compound; space group; case; theory; remark; result; experiment
half-Heusler SnPtMn; -; -; DFT-r2SCAN; -; "average DOS within approximately ±0.4 eV of the Fermi level 0.492 states/eV per atom; spin polarisation of the electronic states near the Fermi level -20.72 %; largest on-site spin moment 4.076 Bohr magnetons"; ordered moment 3.52 μB (cubic half-Heusler, for Mn, 2 K, powder neutron diffraction)
NbTa2N3; P-62m; Sb_Nb defect, 1 in 6; DFT-PBEsol; -; average DOS within approximately ±0.4 eV of the Fermi level 0.145 states/eV per atom; -
MnLa2Sb4; P-4m2; V_Sb^0 defect (site 2 of 3), 28-atom cell; vdW-DF; -; "average DOS within approximately ±0.4 eV of the Fermi level 0.459 states/eV per atom; spin polarisation of the electronic states near the Fermi level -2.77 %; total spin moment per cell 0.132 Bohr magnetons; largest on-site spin moment 3.907 Bohr magnetons"; -
Ti6InGa; P-6m2; -; DFT-PBE; -; average DOS within approximately ±0.4 eV of the Fermi level 1.105 states/eV per atom; -
K2Au8SnGe3; Fmm2; -; WC; -; average DOS within approximately ±0.4 eV of the Fermi level 0.322 states/eV per atom; -
In2Sn2Au; C222; -; vdW-DF-cx; -; average DOS within approximately ±0.4 eV of the Fermi level 0.409 states/eV per atom; -
gamma-Fe2SiO4; Fd-3m; -; DFT (LDA); -; "average DOS within approximately ±0.4 eV of the Fermi level 0.418 states/eV per atom; spin polarisation of the electronic states near the Fermi level -88.46 %; largest on-site spin moment 3.523 Bohr magnetons"; Fe2SiO4 (Pnma): ordered moment 4.4 μB (single crystal, for Fe, single-crystal neutron diffraction)
ReMoS2Te2; Imm2; Bi_Re defect, 1 in 4; DFT-PBE; -; average DOS within approximately ±0.4 eV of the Fermi level 0.458 states/eV per atom; -
Sn4S3Se4Te; P3m1; As_S defect (site 2 of 3), 16.7% As; rev-vdW-DF2; doubtful: this method may have relaxed the cell to another structure than the given one; average DOS within approximately ±0.4 eV of the Fermi level 0.277 states/eV per atom; -
Zr2CS MAX phase; -; N_C defect, 1 in 8; DFT-r2SCAN; -; average DOS within approximately ±0.4 eV of the Fermi level 0.230 states/eV per atom; -
PdNiGeSi; Pm; neutral Ge-on-Pd antisite (site 1 of 2), 32-atom cell; DFT-r2SCAN; -; average DOS within approximately ±0.4 eV of the Fermi level 0.309 states/eV per atom; -
PtPdGe; Pm; -; DFT-PBEsol; -; average DOS within approximately ±0.4 eV of the Fermi level 0.220 states/eV per atom; -
SiC; Pmm2; Ga_C defect (next to 4 C), under +2.4% of biaxial strain in the (010) plane, 1 in 16; GFN1-xTB (tight binding); -; average DOS within approximately ±0.4 eV of the Fermi level 0.136 states/eV per atom; -
ScGeSi; F222; -; DFT-PBE; -; average DOS within approximately ±0.4 eV of the Fermi level 0.437 states/eV per atom; -
Al2TaTi; Pmmm; Mo_Ta defect, 1 in 8; DFT-PBEsol; -; average DOS within approximately ±0.4 eV of the Fermi level 0.650 states/eV per atom; -
SnSi3; P21/m; Bi substituting for Sn, 1 in 8; DFT-PBE; -; average DOS within approximately ±0.4 eV of the Fermi level 0.223 states/eV per atom; -
NiPtGe2; Pmn2_1; -; DFT-PBEsol; -; average DOS within approximately ±0.4 eV of the Fermi level 0.319 states/eV per atom; -
full-Heusler AlFeCo2; -; Ni_Fe defect, 1 in 8; DFT-PBE; -; "average DOS within approximately ±0.4 eV of the Fermi level 0.479 states/eV per atom; total spin moment per cell 37.96 Bohr magnetons; largest on-site spin moment 2.744 Bohr magnetons"; -
BiIn7; P-6m2; V_In^0 defect (site 2 of 3), 24-atom cell; DFT-PBEsol; -; average DOS within approximately ±0.4 eV of the Fermi level 0.524 states/eV per atom; -
Al12W2NbTi; Fmmm; Hg_Al defect (next to 8 Al, 1 Nb, 1 Ti and 2 W), 1 in 24; DFT-PBEsol; doubtful: the average over energy may be far from the value at the Fermi level itself, and can even change the other way; average DOS within approximately ±0.4 eV of the Fermi level 0.319 states/eV per atom; -
TaHfC2; R-3m; -; PW91; -; average DOS within approximately ±0.4 eV of the Fermi level 0.262 states/eV per atom; -
Cr2CuS4; I4_1/amd; Cu_Cr^0 defect, 28-atom cell; DFT-PBEsol; -; "average DOS within approximately ±0.4 eV of the Fermi level 0.466 states/eV per atom; spin polarisation of the electronic states near the Fermi level 58.66 %; total spin moment per cell 15.64 Bohr magnetons; largest on-site spin moment 2.380 Bohr magnetons"; -
Ti3CrN4; P4/mmm; B substituting for N (next to 6 Ti), 1 in 16; DFT-r2SCAN; -; "average DOS within approximately ±0.4 eV of the Fermi level 0.353 states/eV per atom; spin polarisation of the electronic states near the Fermi level 3.22 %; total spin moment per cell 10.74 Bohr magnetons; largest on-site spin moment 2.714 Bohr magnetons"; -
GeSi2C2Sn; P3m1; B substituting for C (next to 4 Si), 1 in 8; DFT-PBEsol; -; average DOS within approximately ±0.4 eV of the Fermi level 0.086 states/eV per atom; -
Zr2Hf2C3N; R-3m; -; DFT (LDA); -; average DOS within approximately ±0.4 eV of the Fermi level 0.153 states/eV per atom; -
MoHfN2; P-6m2; W_Mo defect, 1 in 9; DFT-PBEsol; -; average DOS within approximately ±0.4 eV of the Fermi level 0.520 states/eV per atom; -
WTaS2Se2; P3m1; P_S defect (next to 3 W), 25% P; r2SCAN+D3(BJ); -; average DOS within approximately ±0.4 eV of the Fermi level 0.231 states/eV per atom; -
Ti2SiGe; Cmmm; -; DFT-PBEsol; -; average DOS within approximately ±0.4 eV of the Fermi level 0.627 states/eV per atom; -
TaTiCN; R3m; -; RPBE; -; average DOS within approximately ±0.4 eV of the Fermi level 0.332 states/eV per atom; -
delta-Al3Pd2; -; -; DFT (LDA); -; average DOS within approximately ±0.4 eV of the Fermi level 0.241 states/eV per atom; -
NiRuSi; Pm; Si_Ru^0 defect (site 1 of 4), 24-atom cell; DFT-PBEsol; -; average DOS within approximately ±0.4 eV of the Fermi level 0.602 states/eV per atom; -
D022 Al3Nb; -; -; WC; -; average DOS within approximately ±0.4 eV of the Fermi level 0.161 states/eV per atom; -